DFT results

In the lab, RuO2 (P42/mnm) shows a volume of 10.46 Å³/atom (diffraction). With GFN1-xTB (tight binding), we obtain for rutile RuO2 an average volume per atom of 11 A^3/atom.
Calculations on orthorhombic Ti3HfSi4 (Pmmm, No. 47) with DFT (PBEsol) yield an average volume per atom of 15 A^3/atom.
With DFT (LDA), we obtain for GeSi2O6 (C2) (+1.6% uniaxial strain along [100]) an average volume per atom of 12 A^3/atom.
With DFT (PBEsol), we obtain for Ti2MoCo (P4/mmm) an average volume per atom of 14 A^3/atom.
In experiments on InNi2 (P63/mmc), the volume is 13.56 Å³/atom (diffraction). Calculations on hexagonal InNi2 with SevenNet-l3i5 (machine-learned potential) yield an average volume per atom of 14 A^3/atom.
Calculations on orthorhombic NiPd2CoFe2 (Amm2, No. 38) (under uniaxial strain of +1.5% in the [010] direction) with PET-OMat-S (machine-learned potential) yield an average volume per atom of 13 A^3/atom.
Calculations on InAl2GaO6 (R3) (+1% biaxial strain in the (0001) plane) with DFT (PBE) yield an average volume per atom of 10 A^3/atom.
Calculations on monoclinic Zr2CN (C2/c, No. 15) with SevenNet-l3i5 (machine-learned potential) yield an average volume per atom of 13 A^3/atom.
With DFT (PBEsol), we obtain for rhombohedral Nb2WV2C5 (R-3m, No. 166) (-1% isotropic strain within the (0001) plane) an average volume per atom of 10 A^3/atom.
Calculations on YCuOS (Pmm2) (+1.6% biaxial strain in the (001) plane) with MACE-MPA-0 (machine-learned potential) yield an average volume per atom of 17 A^3/atom.
With revPBE+D3(BJ), we obtain for rhombohedral Hg3Pb5S4Se4 (R3m, No. 160) an average volume per atom of 33 A^3/atom.
With r²SCAN+D3(BJ), we obtain for 2H-SnS2 (P-3m1, No. 164) (-0.8% isotropic strain within the (0001) plane) an average volume per atom of 23 A^3/atom.